Computed values

1. B2 PtAl: WC density of states within about 0.2 eV of the Fermi level 0.330 states/eV per atom, mean Fermi velocity 10.11 10⁵ m/s
2. HfMoPt8 [P-1], -2.4% uniaxial strain along [001]: DFT (PBEsol) density of states within about 0.2 eV of the Fermi level 1.010 states/eV per atom, energy relative to the unstrained cell 8.646 meV/atom, uniaxial stress, positive in tension -7.673 GPa
3. Al2AsSb [P3m1]: SevenNet-l3i5 (machine-learned potential) shear modulus (Hill average) 23.19 GPa, Young's modulus (Hill average) 60.90 GPa, elastic constant C11 84.71 GPa, elastic constant C12 37.11 GPa, elastic constant C13 36.94 GPa, elastic constant C33 98.07 GPa
4. K2CdF2I2 [P4/mmm]: r2SCAN+rVV10 calculated band gap 3.04 eV
5. cubic perovskite cesium cadmium chloride: r2SCAN+rVV10 volume 28.6 Å³/atom; vs observed: volume = 28.12 Å³/atom (diffraction)
6. In2AlAs3 [Pm]: DFT (PBE) (remark: doubtful: the gap is so narrow that the bands may be inverted) hole mass (harmonic mean over directions) 0.058 m_e
7. CoCu [P-6m2]: DFT (PBE) energy of formation 0.15 eV/atom
8. NaPb5 [P-421m]: PET-OMat-S (machine-learned potential) lowest optical phonon at the zone centre (negative if imaginary) -37.80 cm⁻¹
9. rutile titanium dioxide [P42/mnm], strained +2.25% in shear between [100] and [001]: B3LYP calculated band gap 3.65 eV; vs observed: unstrained TiO2 (rutile, P42/mnm): band gap = 3.0 eV (bulk)
10. ZrAgSi2 [P4/nmm]: DFT (PBEsol) lattice constant a 3.773 Å, lattice constant c 9.298 Å, density 6.406 g/cm³, mean distance to the nearest neighbour 2.688 Å
11. BiSbSe2Te [R3m]: PBE+D3(BJ) energy of formation -0.25 eV/atom
12. HfZr2TiO8 [Pm]: r2SCAN meta-GGA calculated band gap 3.93 eV
13. RbSn2AsBr2 [P-6m2]: r2SCAN meta-GGA bulk modulus 30 GPa
14. Al5BN3P3 [Cm]: MACE-MPA-0 (machine-learned potential) energy of formation -0.60 eV/atom
15. LaMn2O4 [C2/c]: PBE+U calculated gap between filled and empty bands at the mesh's k-points, which can be wider than the band gap (0 if under 0.1 eV) 1.46 eV
16. Hf3SnS8 [P-4m2]: DFT (PBE) lattice constant a 4.375 Å, lattice constant c 13.25 Å, density 5.963 g/cm³, mean distance to the nearest neighbour 2.519 Å
17. Ni2Au2In3Sn3 [P3m1], (10-10)-plane biaxial strain: +1.6%: DFT (PBEsol) density of states within about 0.2 eV of the Fermi level 0.343 states/eV per atom, energy relative to the unstrained cell 4.534 meV/atom, mean in-plane stress, positive in tension 2.183 GPa
18. Ru2P3 [P63/mmc]: MACE-MPA-0 (machine-learned potential) volume 14.6 Å³/atom
19. Sr5Al9 [R-3m], (0001)-plane biaxial strain: -2%: PET-OMAD-S (machine-learned potential) volume 23.8 Å³/atom; vs observed: unstrained Sr5Al9 (R-3m): volume = 25.47 Å³/atom (diffraction)
20. CdZnO2 [P3m1]: PBEsol+D3(BJ) (remark: doubtful: it includes the strain energy of another functional's geometry) energy of formation -1.17 eV/atom
21. CrS2 [P-3m1], +2.4% uniaxial strain along [1-100], other dimensions held: DFT-LDA net moment 0.69 μB/atom
22. MgZnO2 [R-3m], (0001)-plane biaxial strain: -1%: DFT (PBE) mean electron mass 0.27 m_e
23. TaMo2CrN4 [P3m1], at 3 gigapascals: DFT (PBEsol) (remark: doubtful) lattice constant a 2.831 Å, lattice constant c 10.99 Å, density 10.47 g/cm³, mean distance to the nearest neighbour 2.117 Å, shortest distance from Mo to its first shell of neighbours 2.125 Å, longest distance from Mo to its first shell of neighbours 2.199 Å
24. WTaSiN [Pmm2]: DFT-LDA volume 12.9 Å³/atom
25. ScGa3Al4N8 [Pm]: DFT (PBE) calculated smallest direct gap 3.161 eV
26. TaWGe [P3m1]: DFT (PBE) volume 17.6 Å³/atom
27. hcp Cd [P63/mmc]: DFT (PBE) (remark: without LO-TO splitting) top optical phonon 81 cm-1
28. WMoTe4 [Pm]: PBE+D3(BJ) density of states within about 0.4 eV of the Fermi level 0.334 states/eV per atom
29. ZrHfSi2 [Pmmn]: PET-OMAD-S (machine-learned potential) volume 17.5 Å³/atom
30. Li2TaNbO6 [C2], (001)-plane biaxial strain: -3%: DFT (PBE) lattice constant a 4.947 Å, lattice constant b 9.431 Å, lattice constant c 5.136 Å, density 5.457 g/cm³, mean distance to the nearest neighbour 1.986 Å, shortest distance from Nb to its first shell of neighbours 1.954 Å
31. Cu2BrI [P3m1]: HSE03 calculated smallest direct gap 1.982 eV
32. GeSiN2O [Cm], (001)-plane biaxial strain: +3%: DFT (PBE) lattice constant a 5.858 Å, lattice constant b 9.475 Å, lattice constant c 4.999 Å, density 3.465 g/cm³, mean distance to the nearest neighbour 1.748 Å, shortest distance from Si to its first shell of neighbours 1.681 Å